Calculated properties

[GGA-PBEsol] trigonal SrZn2Sb2 (space group P-3m1), uniaxial [1-100] strain of +2.4%: DOS within ~0.2 eV of EF = 0.057 states/eV per atom, strain energy Es = 3.426 meV atom⁻¹, σ (uniaxial, tension positive) = 1.783 GPa
[optB88-vdW] cubic CdO (space group Fm-3m), (001)-plane biaxial strain: -0.8%: DOS within ~0.2 eV of EF = 0.195 states/eV per atom, mean Fermi speed = 2.166 10⁵ m/s
[r²SCAN+SOC] cubic Ti3Al (space group Pm-3n): DOS within ~0.2 eV of EF = 1.277 states/eV per atom
[r²SCAN] CeCoSi2 (space group Cmcm): DOS within ~0.2 eV of EF = 0.825 states/eV per atom
[r²SCAN-L] FeRhPdMn (space group I-4m2): DOS within ~0.2 eV of EF = 0.619 states/eV per atom, mean Fermi speed = 3.593 10⁵ m/s, spin polarization near the Fermi level = 24.98 %, largest local magnetic moment (spin contribution) = 3.604 Bohr magnetons
[mBEEF] trigonal Pt2Ni3Pb4 (space group P3m1): DOS within ~0.2 eV of EF = 0.503 states/eV per atom
[GGA-PBEsol] hexagonal Ru9Pt (space group P-6m2), sheared by +1.8% between the [1-100] and [11-20] axes: DOS within ~0.2 eV of EF = 0.852 states/eV per atom, strain energy Es = 2.603 meV atom⁻¹, shear stress σs = 3.454 GPa
[MS-PBEl] rhombohedral Ga2B2N3Sb (space group R3m): DOS within ~0.2 eV of EF = 0.107 states/eV per atom
[r²SCAN+D3(BJ)] tetragonal ZnGa3 (space group P4/mmm), uniaxial [110] strain of +1.5%: DOS within ~0.2 eV of EF = 0.369 states/eV per atom, mean Fermi speed = 12.75 10⁵ m/s
[r²SCAN] Sn2BAs (space group Cmcm): DOS within ~0.2 eV of EF = 0.410 states/eV per atom
[r²SCAN] rhombohedral AuIn2Bi (space group R3m), in the unit cell of AgIn2Bi: DOS within ~0.2 eV of EF = 0.378 states/eV per atom, mean Fermi speed = 9.664 10⁵ m/s
[r²SCAN] hexagonal NiGaO3 (space group P63/mmc): DOS within ~0.2 eV of EF = 0.251 states/eV per atom, spin polarization near the Fermi level = 100 %, largest local magnetic moment (spin contribution) = 1.022 Bohr magnetons
[LDA] monoclinic InSb (space group C2/m): DOS within ~0.2 eV of EF = 0.536 states/eV per atom, mean Fermi speed = 11.14 10⁵ m/s
[r²SCAN] orthorhombic PtTeSe (space group Pmn21): DOS within ~0.2 eV of EF = 0.579 states/eV per atom
[LDA] tetragonal Co4AgAl5 (space group P4/mmm) (remark: doubtful): DOS within ~0.2 eV of EF = 0.506 states/eV per atom
[TASK] Nb3Al2Mo4 (space group P-3m1), -1.5% uniaxial strain along [1-100]: DOS within ~0.2 eV of EF = 0.540 states/eV per atom
[HISS+SOC] Ti5Zn3 (space group Cmmm), on the lattice of Ti5Al3: DOS within ~0.2 eV of EF = 0.554 states/eV per atom
[SOGGA] rhombohedral Sc4AgHg2In (space group R-3m), in the unit cell of Sc4AgZn2In: DOS within ~0.2 eV of EF = 1.079 states/eV per atom
[GGA-PBEsol] tetragonal UPSe (space group P4/nmm), uniaxial [001] strain of +1.6%: DOS within ~0.2 eV of EF = 1.932 states/eV per atom, spin polarization near the Fermi level = 80.65 %, largest local magnetic moment (spin contribution) = 1.839 Bohr magnetons, strain energy Es = 1.199 meV atom⁻¹, σ (uniaxial, tension positive) = 1.241 GPa; vs measured: unstrained UPSe (P4/nmm): ordered moment = 1.35 μB (for U, 4 K, neutron powder diffraction)
[LDA] hexagonal Y2Cu2Se (space group P-6m2): DOS within ~0.2 eV of EF = 0.584 states/eV per atom
[MS-PBEl] trigonal CoMn (space group P3m1): DOS within ~0.2 eV of EF = 0.957 states/eV per atom, mean Fermi speed = 2.916 10⁵ m/s, spin polarization near the Fermi level = -15.89 %, largest local magnetic moment (spin contribution) = 1.591 Bohr magnetons
[r²SCAN] orthorhombic Cu3AsS2Se2 (space group Fmm2): DOS within ~0.2 eV of EF = 0.168 states/eV per atom
[GGA-PBEsol] BaCoSn3 (space group I4mm): DOS within ~0.2 eV of EF = 0.489 states/eV per atom
[r²SCAN+D3(BJ)] trigonal Hf3SSeTe4 (space group P3m1), (0001)-plane biaxial strain: +0.8%: DOS within ~0.2 eV of EF = 0.128 states/eV per atom, strain energy Es = 1.209 meV atom⁻¹, mean biaxial stress (tension positive) = 0.933 GPa
[vdW-DF-cx] orthorhombic Ta2W3N5 (space group Amm2), (001)-plane biaxial strain: +2%: DOS within ~0.2 eV of EF = 0.429 states/eV per atom
[r²SCAN] tetragonal WRu8 (space group I4/mmm): DOS within ~0.2 eV of EF = 1.042 states/eV per atom
[LDA] Nb3CrN4 (space group R-3m) (remark: doubtful): DOS within ~0.2 eV of EF = 0.513 states/eV per atom, largest local magnetic moment (spin contribution) = 1.781 Bohr magnetons
[GAM] tetragonal ordered Sn0.75Ge0.25 (space group I-42d): DOS within ~0.2 eV of EF = 0.583 states/eV per atom
[GGA-PBEsol] D022 NbAl3, sheared by +1.5% between the [100] and [001] axes: DOS within ~0.2 eV of EF = 0.163 states/eV per atom, mean Fermi speed = 2.912 10⁵ m/s, strain energy Es = 1.211 meV atom⁻¹, shear stress σs = 1.651 GPa
[GGA-PBEsol] Mo4AlGeC2 (space group P-6m2), +2.4% biaxial strain in the (10-10) plane: DOS within ~0.2 eV of EF = 0.601 states/eV per atom, strain energy Es = 17.64 meV atom⁻¹, mean biaxial stress (tension positive) = 8.489 GPa
[LDA] monoclinic Pd4Au5 (space group C2/m): DOS within ~0.2 eV of EF = 0.558 states/eV per atom
[r²SCAN] tetragonal V2RhPt (space group P4/mmm): DOS within ~0.2 eV of EF = 0.888 states/eV per atom, mean Fermi speed = 4.048 10⁵ m/s